- MnI2 (C2/m), +0.8% uniaxial strain along [010]: rev-vdW-DF2 atomic volume 32.8 Å3/atom
- DyPtBi (F-43m), -0.5% biaxial strain in the (001) plane: PET-OMat-S (machine-learned potential) atomic volume 25.4 Å3/atom
- Sr$_{2}$TiNbO$_{6}$ (P4/mmm), -3% biaxial strain parallel to (001): DFT (PBEsol) atomic volume 11.9 Å3/atom
- antiperovskite Ti$_{3}$InN, uniaxially strained by +1.5% along [110]: vdW-DF-cx atomic volume 14.5 Å3/atom
- TiSSe (P$\bar{3}$m1): GFN1-xTB (tight binding) (remark: doubtful: it relaxed to a cell whose proportions differ from the given one's by over 8%) atomic volume 18.2 Å3/atom
- Fe$_{4}$Ni (Fmmm), -2% biaxial strain parallel to (001): DFT (PBEsol) atomic volume 10.6 Å3/atom
- Ca$_{2}$O (R$\bar{3}$m): PBE+D3(BJ) atomic volume 20.9 Å3/atom
- CuAl$_{2}$B$_{6}$ (C2/m): MACE-MPA-0 (machine-learned potential) atomic volume 8.3 Å3/atom
- RbFeF4 (Pmmn): PBE+U atomic volume 16.2 Å3/atom; vs lab value: RbFeF4 (Pbcm): volume 15.10 Å³/atom (diffraction)
- vacancy-ordered double perovskite PtCs₂Cl₆: PET-MAD-S 1.6 (machine-learned potential) atomic volume 30.7 Å3/atom; vs lab value: volume 29.41 Å³/atom (diffraction)
- Ga$_{3}$As$_{2}$Sb (P3m1): DFT (PBEsol) atomic volume 24.6 Å3/atom
- SrMn2BiO6 (I4mm), -1.2% uniaxial strain along [100]: DFT (r2SCAN) atomic volume 11.5 Å3/atom
- InB$_{5}$N$_{6}$ (Amm2): PBE+D3(BJ) atomic volume 10.5 Å3/atom
- MoFe$_{2}$B$_{4}$ (Immm), uniaxially strained by +0.75% along [001]: DFT (PBEsol) atomic volume 8.1 Å3/atom; vs lab value: unstrained MoFe2B4 (Immm): volume 8.47 Å³/atom (diffraction)
- Co3NiSi4 (R3), -0.75% biaxial strain in the (0001) plane: GFN1-xTB (tight binding) atomic volume 11.6 Å3/atom
- M'-YTaO4 (P2/c): DFT-LDA atomic volume 11.7 Å3/atom; vs lab value: volume 12.25 Å³/atom (diffraction)
- WGeSi (Amm2), uniaxially strained by +2% along [010]: AM05 atomic volume 14.2 Å3/atom
- ZrPt$_{3}$Si$_{3}$Ge (Pm): DFT (PBEsol) atomic volume 15.8 Å3/atom
- In$_{2}$AlAsSb$_{2}$ (P3m1), -0.8% biaxial strain parallel to (0001): DFT (PBE) atomic volume 31.6 Å3/atom
- wurtzite ZnS (P6$_{3}$mc): optB88-vdW atomic volume 20.5 Å3/atom; vs lab value: volume 19.81 Å³/atom (diffraction)
- CdZnSSe (Pmm2), +1% biaxial strain parallel to (010): DFT (PBEsol) atomic volume 23.6 Å3/atom
- Pb$_{2}$SnTi$_{3}$O$_{9}$ (P$\bar{3}$m1): DFT (PBEsol) atomic volume 12.0 Å3/atom
- NaLaScNbO6 (C2/m), +3% uniaxial strain along [100]: PET-OMAD-S+D3(BJ) (machine-learned potential) atomic volume 12.7 Å3/atom
- TaSi$_{4}$C$_{5}$ (P3m1), -0.75% biaxial strain parallel to (0001): DFT (r2SCAN) atomic volume 11.0 Å3/atom
- Mn6O (P-31m), +0.5% uniaxial strain along [0001]: DFT (r2SCAN) atomic volume 9.9 Å3/atom
- MgCdZn$_{2}$O$_{4}$ (P3m1), ordering with P3m1 symmetry, 10% of pairs unlike: MACE-MPA-0 (machine-learned potential) atomic volume 13.4 Å3/atom
- Pb₄SSeTe₂ (C2/m, No. 12), [100] axis strained uniaxially by -1.5%: rev-vdW-DF2 atomic volume 32.3 Å3/atom
- cinnabar HgTe, +2% biaxial strain parallel to (0001): DFT (r2SCAN) atomic volume 34.0 Å3/atom; vs lab value: unstrained HgTe (F-43m): volume 34.01 Å³/atom (diffraction)
- CSi$_{4}$ (R3m): PET-OMat-S (machine-learned potential) atomic volume 16.1 Å3/atom
- Bi$_{3}$AlO$_{6}$ (R3), +1.5% biaxial strain parallel to (0001): PET-OMAD-S+D3(BJ) (machine-learned potential) atomic volume 13.6 Å3/atom
- Sr$_{2}$Br$_{3}$I (P$\bar{6}$m2): PET-OMAD-S+D3(BJ) (machine-learned potential) atomic volume 45.7 Å3/atom
- ZrW$_{5}$N$_{6}$ (P$\bar{3}$1m), uniaxially strained by -1% along [1$\bar{1}$00]: PET-OMAD-S (machine-learned potential) atomic volume 10.2 Å3/atom